Crystal  Space group  Case  Theory  Result  lab value
Pt2Ge  P31m  germanium-site sodium (Na_Ge) (site 1 of 2), 1 in 9  hybrid DFT (HSE06)  electronic DOS in a window of about ±0.4 eV centered on the Fermi energy 0.270 states/eV per atom  -
Nb10Sn7  P-31m  neutral Nb interstitial, 34-atom cell  HSE03  electronic DOS in a window of about ±0.4 eV centered on the Fermi energy 0.511 states/eV per atom  -
Ti8CO4  P-4m2  -  DFT-LDA  electronic DOS in a window of about ±0.4 eV centered on the Fermi energy 0.674 states/eV per atom  -
SnIn2Au6  C2/m  neutral indium vacancy (V_In), 27-atom cell  DFT (PBEsol)  electronic DOS in a window of about ±0.4 eV centered on the Fermi energy 0.323 states/eV per atom  -
Zn2AgMg  I4/mmm  zinc-site gold (Au_Zn), 1 in 16  r2SCAN+SOC  electronic DOS in a window of about ±0.4 eV centered on the Fermi energy 0.261 states/eV per atom  -
Ag3Sr7  P6_3mc  silver-site indium (In_Ag), 1 in 12  hybrid DFT (HSE06)  electronic DOS in a window of about ±0.4 eV centered on the Fermi energy 0.737 states/eV per atom  -
Ta6Mo  I4/mmm  Nb substituting for Ta (site 2 of 3), 1 in 30  DFT (r2SCAN)  electronic DOS in a window of about ±0.4 eV centered on the Fermi energy 1.131 states/eV per atom  -
Hf3C  P6_322  -  hybrid DFT (HSE06)  electronic DOS in a window of about ±0.4 eV centered on the Fermi energy 0.606 states/eV per atom  -
Mo7W5  P2/m  neutral molybdenum vacancy (V_Mo) (site 3 of 4), 24-atom cell  DFT (r2SCAN)  electronic DOS in a window of about ±0.4 eV centered on the Fermi energy 0.530 states/eV per atom  -
GaHf5Sb3  P6_3/mcm  -  DFT (PBEsol)  electronic DOS in a window of about ±0.4 eV centered on the Fermi energy 0.411 states/eV per atom  -
AlCuAu  Ama2  gold-site palladium (Pd_Au), 1 in 12  DFT (r2SCAN)  electronic DOS in a window of about ±0.4 eV centered on the Fermi energy 0.255 states/eV per atom  -
Rh5Mo4W  P4/mmm  -  WC  electronic DOS in a window of about ±0.4 eV centered on the Fermi energy 0.645 states/eV per atom  -
Al21Pt8  I4_1/a  platinum-site cobalt (Co_Pt) (10-fold site), 1 in 16  DFT (PBEsol)  electronic DOS in a window of about ±0.4 eV centered on the Fermi energy 0.219 states/eV per atom  -
Zn8V  I4/mmm  -  HISS  electronic DOS in a window of about ±0.4 eV centered on the Fermi energy 0.224 states/eV per atom; spin polarization P close to the Fermi level -12.37 %; highest spin moment of any atom 2.388 μB  -
NpB2C  R-3m  -  DFT-LDA  electronic DOS in a window of about ±0.4 eV centered on the Fermi energy 1.311 states/eV per atom; spin polarization P close to the Fermi level 66.60 %; highest spin moment of any atom 2.758 μB  ordered moment = 0.3 μB (for Np, 4 K, 237Np Mössbauer spectroscopy)
Pd5Mo  Cmmm  -  hybrid DFT (HSE06)  electronic DOS in a window of about ±0.4 eV centered on the Fermi energy 0.610 states/eV per atom  -